formula  space group  system  method  volume [Å³ per atom]  lab value
ordered Cs0.25Rb0.75H  Pm-3m  +0.75% uniaxial strain along [110]  GGA-PBEsol  27.5  -
demicheleite-(I) (bismuth thioiodide)  -  -  PBEsol+D3  28.8  volume 29.62 Å³/atom (diffraction)
ZrNiGeSi  Pmn21  -  PET-OMat-S (machine-learned potential)  15.6  -
Ni3Cu3Sn2  Pm  -  GGA-PBE  13.7  -
anatase titanium(IV) oxide  I41/amd  -  PET-OMat-S+D3(BJ) (machine-learned potential)  11.5  volume 11.37 Å³/atom (298 K, diffraction)
CSi2  C2/m  -2.4% biaxial strain in the (100) plane  GGA-PBE  13.0  -
double perovskite Ca2TiSiO6  -  +2.4% uniaxial strain along [001]  LDA  10.0  unstrained Ca2TiSiO6 (Fm-3m): volume 10.17 Å³/atom (diffraction)
LaAgHf2O6  P4/mmm  -  MACE-MPA-0 (machine-learned potential)  13.9  -
SrFe2P4O14  P-1  spins alternating (001) planes  GGA-PBE  12.9  SrFe2P4O14 (P-1): volume 12.15 Å³/atom (298 K, diffraction)
Mn2FeNi9  Cmmm  +2% biaxial strain in the (001) plane  MACE-MPA-0 (machine-learned potential)  11.5  -
InAl2NAs2  Imm2  -  PET-OMat-S (machine-learned potential)  20.2  -
MgScLuO4  I4mm  -  GGA-PBEsol  11.0  -
Ni2In3  P-3m1  -  WC  17.3  volume 17.65 Å³/atom (diffraction)
CdPO3  R3  -  GGA-PBEsol  16.6  -
Au2SrSnO4  P-3m1  -  LDA  16.4  -
chromic anhydride  Ama2  +1.6% biaxial strain in the (010) plane  PBE+D3(BJ)  14.8  unstrained CrO3 (Ama2): volume 14.71 Å³/atom (diffraction)
ordered Mg0.25Cd0.25Hg0.5Te  Pmm2  -  r²SCAN  35.0  -
Hf2ZrTaO8  Amm2  -  GGA-PBEsol  10.8  -
MoRu2Al  Fm-3m  -  GGA-PBE  14.3  -
MgCo6Ge3Si3  P-6m2  -2.4% biaxial strain in the (0001) plane  GGA-PBE  12.1  -
ordered W0.5Mo0.5O3  P4/mmm  at 2.5 GPa  MACE-MPA-0 (machine-learned potential)  14.2  -
SrMg2As2  P-3m1  -  MACE-MPA-0 (machine-learned potential)  25.4  -
zincblende niobium(III) nitride  -  -  LDA  13.0  NbN (Fm-3m): volume 10.52 Å³/atom (diffraction)
LaAgSTe  P21/c  -  GGA-PBE  25.7  -